Simulation summary

Calculations on rhenium ditelluride (space group Pa-3, No. 205) (+1.6% equibiaxial strain in (110), other strain components zero) with CHGNet 0.3.0 (machine-learned potential) yield an energy difference ΔE with respect to the unstrained lattice of 9.902 meV atom⁻¹ and a half-trace of the in-plane stress tensor (compression negative) of 4.257 GPa.
Calculations on 3R-tungsten disulfide (space group R3m, No. 160) with PBE+D3(BJ) yield a calculated smallest direct gap of 1.920 eV. Experimentally, WS2 (R3m) has a smallest direct gap of 2.06 eV (3R, 77 K, A exciton transition energy, exciton binding not added).
Calculations on LaCrGe3 (lanthanum chromium germanide) (space group P63/mmc, No. 194) with DFT-PBEsol yield a total magnetic moment per atom of 0.24 Bohr magnetons per atom. When it is measured, the saturation moment per atom is 0.25 μB (hexagonal).
With DFT-r2SCAN, we obtain for γ-silicon nitride (remark: doubtful) a directional harmonic mean hole mass ⟨1/m_h*⟩⁻¹ of 0.755 mₑ.
With optB88-vdW, we obtain for CuAlSiO4 (space group I212121, No. 24) (external pressure of 3 GPa) (remark: doubtful) a directional harmonic mean hole mass ⟨1/m_h*⟩⁻¹ of 5.715 mₑ.
Calculations on Ga6AsSb5 (space group Cm, No. 8) with DFT-HSE06 yield a calculated smallest direct gap of 0.261 eV.
Calculations on Heusler TiAlRu2 with DFT-PBE yield a near-Fermi-level density of states (DOS, window half-width ≈ 0.2 eV) of 0.906 states/eV per atom, a mean magnitude of the group velocity on the Fermi surface of 3.296 10⁵ m/s, a Hill-averaged shear modulus G_H of 93.51 GPa, a Young's modulus (Voigt–Reuss–Hill average) of 244.4 GPa, a c11 of 333.1 GPa and a c12 of 149.4 GPa.
With DFT-PBEsol, we obtain for LaBi2 (space group Cmce) a density of 9.701 g/cm3, a ⟨d_NN⟩ of 3.193 Å, a lattice parameter a of 6.551 Å, a cell length b of 6.451 Å, a lattice parameter c of 18.04 Å and a La-site bond length averaged over the 9 nearest neighbours of 3.405 Å.
With DFT-PBE, we obtain for ordered Sc0.5Ga0.5N (space group C2/m, No. 12) (in the unit cell of ScInN2) a ⟨d_NN⟩ of 2.211 Å and a Ga-site bond length averaged over the 6 nearest neighbours of 2.288 Å.
With DFT-r2SCAN, we obtain for Y2SbTe2S (space group P-3m1) a mean atomic volume of 28.2 Å³/atom.
With DFT-PBEsol, we obtain for a sheet of Sb2Se3 an in-plane ⟨Y_2D⟩ of 67.76 N/m.
With DFT-PBEsol, we obtain for ordered Mg0.5Zn0.5Se (space group R-3m, No. 166) a lattice parameter a of 3.792 Å, a lattice parameter c of 18.59 Å, a density of 5.330 g/cm3 and a ⟨d_NN⟩ of 2.663 Å.
Calculations on YSc3InN5 (yttrium scandium indium nitride) (space group Cm, No. 8) with PET-OMAD-S (machine-learned potential) yield a min. optical phonon freq. at Γ (imag. as negative) of 113.8 cm⁻¹.
With DFT-PBEsol, we obtain for ordered Ba0.5Sr0.5F2 (space group P4/nmm, No. 129) (-0.5% equibiaxial strain in (001)) an energy difference ΔE with respect to the unstrained lattice of 0.504 meV atom⁻¹ and a half-trace of the in-plane stress tensor (compression negative) of -0.573 GPa.
Calculations on an ultrathin sheet of ZrSnSe4 (zirconium tin selenide) (in-plane ε_xx = ε_yy = -2.4%) with RPBE yield a near-Fermi-level density of states (DOS, window half-width ≈ 0.2 eV) of 0.190 states/eV per atom.
Calculations on C15 HfNi2 (space group Fd-3m, No. 227) with DFT-r2SCAN yield a mean atomic volume of 13.4 Å³/atom. Experimentally, it has a volume of 13.72 Å³/atom (diffraction).
With optB88-vdW, we obtain for Fe2Co2N (space group P4/mmm) (at 5 GPa) a near-Fermi-level density of states (DOS, window half-width ≈ 0.2 eV) of 1.002 states/eV per atom, a DOS spin polarization near E_F of -24.12 % and a maximum spin magnetic moment on a single atom of 2.216 μB.
With optB88-vdW, we obtain for Ti2Nb2CN3 (space group Pmmm) (-0.5% uniaxial strain along [010]) a near-Fermi-level density of states (DOS, window half-width ≈ 0.2 eV) of 0.405 states/eV per atom.
With SevenNet-0 (machine-learned potential), we obtain for antifluorite magnesium plumbide (external pressure of 4 GPa) a mean atomic volume of 25.0 Å³/atom. Experimentally, Mg2Pb (Fm-3m) at ambient pressure has a volume of 26.38 Å³/atom (293 K, diffraction).
With MACE-MPA-0 (machine-learned potential), we obtain for ordered NiGe0.5Si0.5 (space group P4/mmm, No. 123) a c11 of 160.3 GPa, a c12 of 119.2 GPa, a c13 of 75.79 GPa, a c33 of 125.8 GPa and a c44 of -44.80 GPa.
With HSE06@PBE, we obtain for Ga4Al4P3As5 (space group Pm, No. 6) (uniaxial [010] strain of -0.8%) a calculated E_g of 1.88 eV.
With GFN1-xTB (tight binding), we obtain for Al5As4Sb (space group R3m) (+1.6% uniaxial strain along [0001]) a mean atomic volume of 22.6 Å³/atom.
With DFT-PBEsol, we obtain for Al2InGaO6 (aluminum indium gallium oxide) (space group R3, No. 146) (external pressure of 4 GPa) (remark: doubtful) a directional harmonic mean hole mass ⟨1/m_h*⟩⁻¹ of 1.801 mₑ.
Calculations on ordered Sn0.375Si0.125Ge0.5 (space group R3, No. 146) (-1% equibiaxial strain in (0001)) with revTPSS yield a near-Fermi-level density of states (DOS, window half-width ≈ 0.2 eV) of 0.325 states/eV per atom.